We ran PBEsol on Ru<sub>3</sub>Ta<sub>4</sub>W [P4/mmm] and found that its C<sub>33</sub> is 415.6 GPa, its C<sub>44</sub> is 92.67 GPa and its Poisson's ratio from the Hill-averaged bulk and shear moduli is 0.381.

When C<sub>3</sub>Si<sub>2</sub>Ti [Pmm2] is calculated with MS-B86bl (remark: doubtful), the electron effective mass m* is 0.53 m_e.

We ran HSEsol on AlCo<sub>2</sub>Cu [Fm-3m] (remark: doubtful) and found that its Voigt–Reuss–Hill shear modulus is 69.18 GPa, its Young's modulus (Voigt–Reuss–Hill average) is 174.8 GPa, its C<sub>11</sub> is 172.7 GPa, its C<sub>12</sub> is 98.47 GPa, its C<sub>44</sub> is 104.9 GPa and its Poisson's ratio from the Hill-averaged bulk and shear moduli is 0.264.

In experiments on S2Ta (P63/mmc), the volume is 19.18 Å³/atom (diffraction). When 2H-S<sub>2</sub>Ta [P6<sub>3</sub>/mmc] is calculated with r2SCAN+D3(BJ), the cell volume per atom is 19.3 Å³ per atom.